{"formula": "Li3TaO4 (lithium tantalum oxide)", "sg": "I-43m, no. 217", "xc": "MACE-MPA-0 (machine-learned potential)", "formation energy from the elements [eV/atom]": -2.62}
{"formula": "Mg9In2Al", "sg": "P4/mmm", "case": "neutral Mg-on-In antisite, 48-atom cell", "xc": "r2SCAN", "density of electronic states g(E) within roughly 0.4 eV on either side of the Fermi level [states/eV per atom]": 0.379}
{"formula": "K4ZnSb2 (potassium zinc antimonide)", "sg": "R-3m, no. 166", "case": "(11-20) facet, 14.8 Å film", "xc": "HSE12", "conduction band minimum below the vacuum level [eV]": 2.24}
{"formula": "Sr3Pt4Ge2", "sg": "C2/m", "xc": "r2SCAN", "formation energy from the elements [eV/atom]": -0.91}
{"formula": "Ti8CoRu11Ir4Al8", "sg": "I4mm", "xc": "PBEsol", "density of electronic states g(E) within roughly 0.4 eV on either side of the Fermi level [states/eV per atom]": 0.305}
{"formula": "H4CrO2Cl2", "sg": "C2/m, no. 12", "case": "S replacing O (S(O)), 1 in 6", "xc": "PBEsol", "remark": "not the ground state; doubtful: the cell's symmetry or starting geometry may have kept it from a lower structure", "substitutional energy [eV]": 3.31}
{"formula": "TiSn3S3Se5", "sg": "Pm", "xc": "HSE06+D3", "mean layer spacing [Å]": 6.215}
{"formula": "Ca3Ag2 intermetallic", "sg": "P4/mbm, no. 127", "xc": "PET-OMat-S (machine-learned potential)", "remark": "without LO-TO splitting", "maximum zone-center phonon frequency (no LO-TO splitting) [cm-1]": 174}
{"formula": "Rb2MgHF3(100) slab", "sg": "Immm, no. 71", "case": "4.0 Å film", "xc": "r2SCAN+rVV10", "conduction band minimum below the vacuum level [eV]": 0.31}
{"formula": "ZrTe5 (zirconium telluride)", "sg": "Cmcm, no. 63", "case": "Pd replacing Zr (Pd(Zr)), 1 in 6", "xc": "HSE06", "remark": "doubtful: it includes the strain energy of another functional's geometry", "substitutional energy [eV]": 3.79}
{"formula": "ordered Hf0.8Ti0.2Zn(110) slab", "sg": "P4/mmm, no. 123", "case": "9.1 Å film", "xc": "PBEsol", "calculated band-gap energy [eV]": 0.00}
{"formula": "CrMnSe4", "sg": "P2/m", "case": "sheet, 1 layer", "xc": "r2SCAN", "net magnetic moment μ [μB/atom]": 0.89}
{"formula": "Ni3Cu7 intermetallic", "sg": "C2/m, no. 12", "xc": "MS-PBEl", "remark": "doubtful: it includes the strain energy of another functional's geometry", "formation energy from the elements [eV/atom]": 0.04}
{"formula": "TaRuCoGa intermetallic", "sg": "F-43m, no. 216", "case": "neutral Ta-on-Ga antisite (Ta(Ga)), 32-atom cell", "xc": "r2SCAN", "mean outward displacement of first-shell atoms from the defect site [Å]": -0.021, "maximum displacement of a host atom from its unrelaxed position [Å]": 0.054}
{"formula": "N2H3I3", "sg": "P21/m", "case": "neutral H vacancy (site 1 of 2), 32-atom cell", "xc": "rVV10", "calculated HOMO-LUMO gap [eV]": 0.000}
{"formula": "PtCu3 intermetallic", "sg": "I4/mmm, no. 139", "case": "(100) facet, 7.4 Å film", "xc": "r2SCAN+D3(BJ)+SOC", "electron work function [eV]": 4.82}
{"formula": "GaB2As2Sb", "sg": "Cm", "case": "neutral As vacancy, 30-atom cell, from the pure elements", "xc": "LDA", "remark": "doubtful: it includes the strain energy of another functional's geometry", "defect formation energy [eV]": 0.75}
{"formula": "PbCd3SSe3", "sg": "Pmm2, no. 25", "xc": "r2SCAN", "lattice constant a [Å]": 4.343, "length of lattice vector b [Å]": 9.093, "c-axis lattice parameter [Å]": 6.136}
{"formula": "InAl5PAs5", "sg": "P3m1, no. 156", "case": "neutral vacant In site (Va(In)), 48-atom cell, from the pure elements", "xc": "SCAN+rVV10", "remark": "doubtful: it includes the strain energy of another functional's geometry", "defect formation energy [eV]": 2.96}
{"formula": "ordered La4Si0.5Ge2.5", "sg": "I-4, no. 82", "case": "Pb replacing Ge (Pb(Ge)) (site 2 of 2), 1 in 10", "xc": "r2SCAN", "density of electronic states g(E) within roughly 0.4 eV on either side of the Fermi level [states/eV per atom]": 0.391}
{"formula": "YGaN2", "sg": "P3m1", "case": "(11-20) surface, 5.3 Å film", "xc": "rSCAN", "ionization potential (IP) [eV]": 3.95}
{"formula": "Al2SiO5", "sg": "Cmcm, no. 63", "xc": "GW (G0W0 from HSE06)", "calculated band-gap energy [eV]": 8.97, "experiment": "Al2SiO5 (Pnma): band gap = 9.1 eV (single crystal, XPS valence edge plus core-level electron energy loss onset)"}
{"formula": "LaRh2NiB (lanthanum rhodium nickel boride)", "sg": "P2/m, no. 10", "case": "Fe replacing Ni (Fe(Ni)), 1 in 6", "xc": "PBEsol", "density of electronic states g(E) within roughly 0.4 eV on either side of the Fermi level [states/eV per atom]": 0.273, "spin polarization near E_F [%]": -35.64, "net spin magnetisation per cell [Bohr magnetons]": 1.096, "max. atomic spin moment m_s [Bohr magnetons]": 1.192}
{"formula": "monoclinic InVO4", "sg": "C2/m, no. 12", "case": "Hf replacing In (Hf(In)) (site 2 of 2), 1 in 4", "xc": "vdW-DF2", "net spin magnetisation per cell [Bohr magnetons]": 1, "max. atomic spin moment m_s [Bohr magnetons]": 0.376}